r2SCAN+U predicts that rhombohedral nickel orthotellurate (Ni3TeO6) [R3, rhombohedral] has a formation energy per atom of -1.3 eV per atom. When it is measured, the formation enthalpy is -1265 kJ/mol (powder, 298 K, transpiration vapour pressure). r2SCAN+rVV10 predicts that orthorhombic La6ZnSb15 [Imm2, orthorhombic] has an atomic volume of 30 A^3/atom. r2SCAN+rVV10 gives trigonal LiTi3Te6 [P-3m1, trigonal] (remark: the magnetic order is undecided) a net magnetic moment μ of 0.1 μB per atom. r2SCAN predicts that Sr2LuNbO6 double perovskite has a net magnetic moment μ of 0.0 μB per atom.